First-principles data

When rhombohedral AuCrO2 (No. 166) is calculated with PBEsol (remark: not the ground state; without LO-TO splitting), the ω_max(Γ) is 618 cm^-1. When hexagonal MgB2 (uniaxially strained by +1.5% along [1-100]) is calculated with PBE (remark: without LO-TO splitting), the ω_max(Γ) is 686 cm^-1. We ran CHGNet 0.3.0 (machine-learned potential) on hcp Ru (remark: without LO-TO splitting) and found that its ω_max(Γ) is 99 cm^-1. We ran PBEsol on tetragonal ThTc2Si2 (No. 139) (-0.8% (001) biaxial strain) (remark: without LO-TO splitting) and found that its ω_max(Γ) is 384 cm^-1. When Al3PAs2 (Imm2) is calculated with GFN1-xTB (tight binding) (remark: without LO-TO splitting), the ω_max(Γ) is 404 cm^-1. When monoclinic Hf2ZrS6 (No. 12) is calculated with PBE+D3(BJ) (remark: without LO-TO splitting), the ω_max(Γ) is 329 cm^-1. We ran PET-OMat-S (machine-learned potential) on hexagonal Li6NSb (No. 187) (remark: without LO-TO splitting) and found that its ω_max(Γ) is 569 cm^-1. When beta-GaSe (-0.8% (0001) biaxial strain) is calculated with PET-OMat-S+D3(BJ) (machine-learned potential) (remark: without LO-TO splitting), the ω_max(Γ) is 303 cm^-1. Experiment gives unstrained GaSe (hexagonal layered (beta), P63/mmc) a highest zone-centre phonon of 306.4 cm⁻¹ (single crystal, Raman scattering). We ran MACE-MPA-0 (machine-learned potential) on CuAu-ordered Ga2SbAs (P-4m2) (-1.6% biaxial strain in the (110) plane) (remark: without LO-TO splitting) and found that its ω_max(Γ) is 230 cm^-1. We ran MACE-MPA-0 (machine-learned potential) on MgCdZn4O6 (P3m1) (remark: without LO-TO splitting) and found that its ω_max(Γ) is 557 cm^-1. We ran PET-OMat-S (machine-learned potential) on rhombohedral CuMgSe2 (No. 160) (remark: without LO-TO splitting) and found that its ω_max(Γ) is 288 cm^-1. We ran PBE+D3(BJ) on 1T-NiTe2 (+1.5% biaxial strain in (10-10), no Poisson relaxation) (remark: without LO-TO splitting) and found that its ω_max(Γ) is 216 cm^-1.